formula & space group & method & E$_f$ [eV/atom] & experiment \\
\hline
F$_6$FeFrMg & Imma, No. 74 & r²SCAN+U & -3.2 & - \\
C15b MgNi$_4$Pr & - & DFT (r2SCAN) & -0.2 & - \\
Cs3CaNp3S8 & R-3m & r²SCAN+rVV10 & -1.9 & - \\
Mg$_3$Pd$_3$Sn & Cmmm, No. 65 & DFT (r2SCAN) & -0.6 & - \\
Ni$_5$Zr & P6/mmm, No. 191 & DFT (r2SCAN) & -0.3 & Ni5Zr (F-43m): formation enthalpy -209.9 kJ/mol (powder, calorimetry) \\
Pd2SbTe & P-6m2 & DFT (r2SCAN) & -0.4 & - \\
Y4MgCu & F-43m & DFT (r2SCAN) & -0.1 & - \\
InP$_3$Si & Pnma, No. 62 & DFT (r2SCAN) & -0.2 & - \\
Ag$_4$Cl$_9$Cs$_3$ & R$\bar{3}$m, No. 166 & r²SCAN+rVV10 & -1.3 & - \\
CoSb$_2$Sc$_3$ & Pnma, No. 62 & DFT (r2SCAN) & -0.8 & - \\
Br$_4$Cl$_2$Cs$_2$Ir & I4/mmm, No. 139 & r²SCAN+rVV10 & -1.3 & - \\
Ag$_2$BaCl$_6$ & Immm, No. 71 & r²SCAN+rVV10 & -1.4 & - \\